Compound & Symmetry & System & Method & Result & measured \\
\hline
Ta3TiC4 & Cmmm & - & MS2 & density of states within about 0.2 eV of the Fermi level 0.305 states/eV per atom & - \\
K2Li3GaO4 & P21/c & -0.8% biaxial strain in the (001) plane & HSE06@PBE & calculated smallest direct gap 5.162 eV & - \\
cubic K$_3$TeF & Pm$\bar{3}$m & -1.2% biaxial strain parallel to (001) & DFT-PBEsol & hole mass (harmonic mean over directions) 0.632 m_e; energy relative to the unstrained cell 1.607 meV/atom; mean in-plane stress, positive in tension -0.667 GPa & - \\
hexagonal germanium oxide (GeO$_2$) & P6$_3$/mmc & - & SevenNet-l3i5 (machine-learned potential) & volume 21.3 Å³ per atom & GeO2 (P42/mnm): volume 9.23 Å³/atom (diffraction) \\
hexagonal Al$_2$SeS & P$\bar{6}$m2 & - & SevenNet-0+D3(BJ) (machine-learned potential) & lowest optical phonon at the zone centre (negative if imaginary) 19.80 cm⁻¹ & - \\
trigonal W$_2$Se$_3$Te & P3m1 & - & PBE+D3(BJ) & hole mass (harmonic mean over directions) 0.950 m_e & - \\
GaIn2BN4 & P3m1 & - & DFT-PBEsol & volume 12.0 Å³ per atom & - \\
NaCl-type lanthanum monotelluride & - & -0.75% biaxial strain parallel to (110) & DFT-PBE & calculated band gap 0.00 eV & unstrained LaTe (NaCl type, Fm-3m): band gap 0 eV (a metal, no gap) \\